Simulation summary

TaAu (space group P4/mmm); TPSS; theoretical band gap: 0.00 eV
Zr2ZnSi2 (space group C2/c); PET-OMat-S (machine-learned potential); ΔHf: -0.71 eV per atom
Sb2O3 (space group P31c); r²SCAN; theoretical band gap: 2.26 eV; vs experiment: Sb2O3 (Fd-3m): optical gap = 4.0 eV (roughly, for indirect transitions, at an unstated temperature, by optical measurements)
Cs2AgTlCl2F4 (space group I4/mmm); r²SCAN; ΔHf: -1.99 eV per atom
BaSrCuO2Se (space group I4/mmm); HSEsol; average volume per atom: 18.3 Å^3/atom
MgAl2O4 spinel (space group Fd-3m), uniaxial strain ∥ [111]: -4.5%; HSEsol; theoretical Eg (direct): 7.019 eV
HgSc2Se2Te2 (space group C2); r2SCAN+rVV10; hole conductivity effective mass (directional harmonic mean): 1.627 m_0
SrIrZn2 (space group R3m), -3% (0001) biaxial strain; PBEsol (remark: without LO-TO splitting); highest optical phonon frequency at Γ: 268 1/cm
RbCsAg3AuSb2 (space group Cm); HSE06; wavenumber of the lowest-lying optical phonon at the Brillouin zone centre (negative if imaginary): 24.17 1/cm
RbLi2Sb (space group Fm-3m); HSE06 (remark: without LO-TO splitting); highest optical phonon frequency at Γ: 226 1/cm
full-Heusler Co2FeAl, uniaxial strain ∥ [001]: -3.6%; SevenNet-l3i5 (machine-learned potential); elastic strain energy: 2.166 meV/atom; uniaxial stress (+ tensile, − compressive): -1.903 GPa
BaHfN2 (space group I-42d), on the lattice of BaTiN2; HSE06; theoretical Eg (direct): 3.449 eV; vs experiment: unstrained BaHfN2 (P4/nmm): smallest direct gap = 2.18 eV (298 K, diffuse reflectance)